Tl6PbI10 (space group P-31c, #163) was studied in HSE06, where its theoretical electronic band gap equals 1.65 eV.

Li5GeN3 (space group C2/m, #12) was studied in r2SCAN, where its ε_∞ (r2SCAN) equals 4.35.

Within r2SCAN, LuThPt (space group Cmcm, #63) is found to have a net magnetization of 0.00 μ_B/atom.

ZrMnP (space group Pnma, #62) was studied in r2SCAN, where its theoretical electronic band gap equals 0.00 eV.

Within r2SCAN+rVV10, Na2NiO2 (space group I4/mmm, #139) is found to have an E_f of -1.35 eV atom⁻¹.

Within r2SCAN+U, K2CoPdF6 (space group P4/mmm) is found to have a net magnetization of 0.00 μ_B/atom.

kutnahorite (CaMn(CO3)2) was studied in r2SCAN+U, where its theoretical smallest direct gap equals 4.54 eV.

Within r2SCAN+rVV10, CsRbTe3 (space group Cmc2_1, #36) is found to have a ρ of 4.67 g cm⁻³, a formation energy ΔE_cp relative to the most competing phases of 12 meV/atom and a cohesive energy of 2.71 eV atom⁻¹.

Within r2SCAN linear response, LiNbO3-type lead nickelate is found to have a linear-response magnon bandwidth W of 99 meV, a paramagnetic Curie temperature θ_p from linear-response theory of -346 K and a spin-wave velocity (linear response) of 34.9 km/s.

magnesium silver antimonide (space group I-4c2, #120) was studied in r2SCAN, where its atomic volume equals 22.4 Å3/atom. As measured, it has a volume of 22.27 Å³/atom (diffraction).

ordered ZnTe0.25S0.75 (space group P-43m, #215) was studied in r2SCAN+rVV10, where its E_f equals -0.81 eV atom⁻¹.

cesium manganese iodide (space group P6_3/mmc, #194) was studied in r2SCAN+U, where its largest atom-resolved magnetic moment equals 4.62 Bohr magnetons, its volume magnetization μ_0M equals 0.00 T and its FM stabilisation energy against the most favourable competing order equals -18 meV per magnetic atom. In the lab, it shows an ordered moment of 3.7 μB (powder, for Mn, neutron diffraction).

Within r2SCAN, LaMgCu2 (space group P6_3/mmc, #194) is found to have a ρ of 5.78 g cm⁻³, a formation energy ΔE_cp relative to the most competing phases of 29 meV/atom, a cohesive energy of 3.51 eV atom⁻¹ and an electronic density of states at the Fermi level N(E_F) of 0.74 per eV per atom.

trisodium phosphate (space group I-42m, #121) was studied in HSE06, where its theoretical electronic band gap equals 5.70 eV.

Within vdW-DF3-opt2, erbium chloride (space group C2/m, #12) is found to have a ρ of 3.95 g cm⁻³ and a formation energy ΔE_cp relative to the most competing phases of -463 meV/atom. Measurements on it find a density of 3.77 g/cm³.

lithium superoxide (space group R-3m, #166) was studied in r2SCAN+rVV10, where its atomic volume equals 8.8 Å3/atom. When LiO2 (Fm-3m) is measured, the volume is 8.59 Å³/atom (diffraction).

Bi2TaO4F3 (space group Cm, #8) was studied in HSE06, where its theoretical smallest direct gap equals 4.06 eV.

half-Heusler LuPdBi (space group F-43m, #216) was studied in r2SCAN+rVV10, where its K_0 equals 96 GPa.

Within PBE, Cs2CaO2 (space group Ibam, #72) is found to have an atomic volume of 25.6 Å3/atom.

pyrite-type SnO2 (space group Pa-3) was studied in r2SCANh, where its E_f equals -1.76 eV atom⁻¹. When SnO2 (rutile, P42/mnm) is measured, the formation enthalpy is -138.8 kcal/mol.

NdMoBO6 (space group P2_1, #4) was studied in r2SCAN+rVV10, where its E_f equals -2.83 eV atom⁻¹.

Within r2SCAN, LaPt3O6 (space group Cmmm, #65) is found to have an E_f of -1.32 eV atom⁻¹.

Cs2MoSe4 (space group I4_1/a, #88) was studied in r2SCAN, where its ρ equals 2.83 g cm⁻³, its formation energy ΔE_cp relative to the most competing phases equals 60 meV/atom and its cohesive energy equals 3.44 eV atom⁻¹.

Within r2SCAN+rVV10, RbTiCl3 (space group Cmcm, #63) is found to have a net magnetization of 0.00 μ_B/atom.

Within r2SCAN, ordered Sc0.5In0.5N (space group Pna2_1, #33) is found to have a ρ of 5.22 g cm⁻³, a formation energy ΔE_cp relative to the most competing phases of 150 meV/atom and a cohesive energy of 4.99 eV atom⁻¹.

CsFeGeO4 (space group C2) was studied in r2SCAN, where its largest atom-resolved magnetic moment equals 3.58 Bohr magnetons, its volume magnetization μ_0M equals 0.00 T and its FM stabilisation energy against the most favourable competing order equals -177 meV per magnetic atom.

Within r2SCAN+rVV10, RbOs2O6 beta-pyrochlore is found to have a theoretical electronic band gap of 0.00 eV. Experimentally, RbOs2O6 (Fd-3m) has a band gap of 0 eV (a metal, no gap).

Within r2SCANh, ordered In0.5Al0.5P (space group Pna2_1, #33) is found to have a theoretical electronic band gap of 2.62 eV. Measurements on In0.5Al0.5P (zincblende random alloy, F-43m) find a smallest direct gap of 2.6 eV (film, low-temperature optical absorption).

Within r2SCAN+rVV10, palladium(II) hexafluoroantimonate (space group R-3, #148) is found to have an E_f of -2.29 eV atom⁻¹.

Within HSEsol, Sr3SbBr3 (space group I4_132, #214) is found to have a theoretical electronic band gap of 2.15 eV.

Within r2SCAN+U+rVV10, Cs2MnBr5 (space group I4mm) is found to have an atomic volume of 37.4 Å3/atom.

CaRu4O8 (space group I4/m, #87) was studied in r2SCAN, where its net magnetization equals 0.10 μ_B/atom.